First-principles data

anti-rutile Ti₂N / GFN1-xTB (tight binding) / volume: 12.3 Å³ per atom [measured: volume 12.37 Å³/atom (diffraction)]
GaAs, biaxial ε_∥ = +1.2%, (001) plane / r²SCAN / volume: 23.2 Å³ per atom [measured: unstrained GaAs (F-43m): volume 22.59 Å³/atom (diffraction)]
PbSc₃C (space group Pm3̄m) / PBEsol / volume: 18.3 Å³ per atom
Al₃N₂P (space group P3m1) / PBE / volume: 13.5 Å³ per atom
ZnSe, biaxial ε_∥ = +2%, (111) plane / RPBE / volume: 26.2 Å³ per atom [measured: unstrained ZnSe (F-43m): volume 22.55 Å³/atom (diffraction)]
AlBAs2 (space group P-4m2), +0.5% uniaxial strain along [100] / PBEsol / volume: 18.1 Å³ per atom
Al₄CuPt (space group I422) / SevenNet-l3i5 (machine-learned potential) / volume: 15.5 Å³ per atom
Ga₃BAs₄ (space group P4̄3m) / LDA / volume: 19.8 Å³ per atom
ordered Na₁.₇₅Li₀.₂₅Se (space group P4̄3m) / LDA / volume: 23.8 Å³ per atom
A15 V₃Si, 3 GPa / PBE / volume: 12.8 Å³ per atom [measured: V3Si (Pm-3n) at ambient pressure: volume 13.03 Å³/atom (diffraction)]
ZnSiN₂ (space group R3m), biaxial ε_∥ = -4.5%, (0001) plane / SevenNet-l3i5+D3(BJ) (machine-learned potential) / volume: 9.8 Å³ per atom
hcp Li / PET-OMAD-S (machine-learned potential) / volume: 20.3 Å³ per atom [measured: volume 21.34 Å³/atom (78 K, diffraction)]
AlP (space group I4̄m2) / PBEsol / volume: 20.4 Å³ per atom
ilmenite SnCdO₃ / PBEsol / volume: 13.1 Å³ per atom
TiAgGa2 (space group P3m1) / MACE-MPA-0 (machine-learned potential) / volume: 17.1 Å³ per atom
GaP, biaxial ε_∥ = +1%, (001) plane / r²SCAN / volume: 20.5 Å³ per atom [measured: unstrained GaP (F-43m): volume 20.24 Å³/atom (diffraction)]
Al₃Ir (space group P6₃/mmc), biaxial ε_∥ = -4.5%, (0001) plane / r²SCAN / volume: 14.2 Å³ per atom
KO₃Br (space group R3m) / SevenNet-0 (machine-learned potential) / volume: 18.5 Å³ per atom [measured: volume 16.95 Å³/atom (diffraction)]
Cu (space group Fm-3m), +2.25% biaxial strain in the (001) plane / SevenNet-l3i5 (machine-learned potential) / volume: 11.9 Å³ per atom [measured: unstrained Cu (Fm-3m): volume 11.83 Å³/atom (diffraction)]
Os (space group P6₃/mmc) / PBEsol / volume: 13.9 Å³ per atom [measured: volume 13.99 Å³/atom (diffraction)]
ordered Mg₀.₅Zn₀.₅O (space group R3̄m), biaxial ε_∥ = +1.5%, (0001) plane / LDA / volume: 9.4 Å³ per atom
AlCaSiH (space group P3m1) / PET-MAD-S 1.6 (machine-learned potential) / volume: 17.4 Å³ per atom
ordered CdS₀.₅Se₀.₅ (space group P4̄m2), [001] axis strained uniaxially by -1% / PBEsol / volume: 26.4 Å³ per atom
C15 W₂Zr / EAM (force field) / volume: 18.5 Å³ per atom [measured: volume 18.36 Å³/atom (diffraction)]
Pt2Ga3 (space group P-3m1) / LAK / volume: 16.9 Å³ per atom [measured: volume 15.95 Å³/atom (diffraction)]
MgCN₂ (space group R3̄m), biaxial ε_∥ = +2.4%, (0001) plane / r²SCAN / volume: 11.3 Å³ per atom
In2AlP2As (space group I-4m2) / r²SCAN / volume: 24.6 Å³ per atom
SiC (space group P3m1), +1.5% biaxial strain in the (0001) plane / r2SCAN+D4 / volume: 11.0 Å³ per atom [measured: unstrained SiC (24-layer polytype, R3m): volume 10.37 Å³/atom (diffraction)]
rock-salt ScSb (space group Fm-3m) / r²SCAN / volume: 25.4 Å³ per atom [measured: volume 25.05 Å³/atom (diffraction)]
SiRuGe (space group P4/nmm) / PET-MAD-S 1.6 (machine-learned potential) / volume: 15.1 Å³ per atom
antifluorite Na2S (space group Fm-3m) / PET-OMat-S (machine-learned potential) / volume: 23.6 Å³ per atom [measured: volume 23.39 Å³/atom (diffraction)]
Li₂O (space group Fm3̄m) / PET-OMAD-S (machine-learned potential) / volume: 8.0 Å³ per atom [measured: volume 8.19 Å³/atom (diffraction)]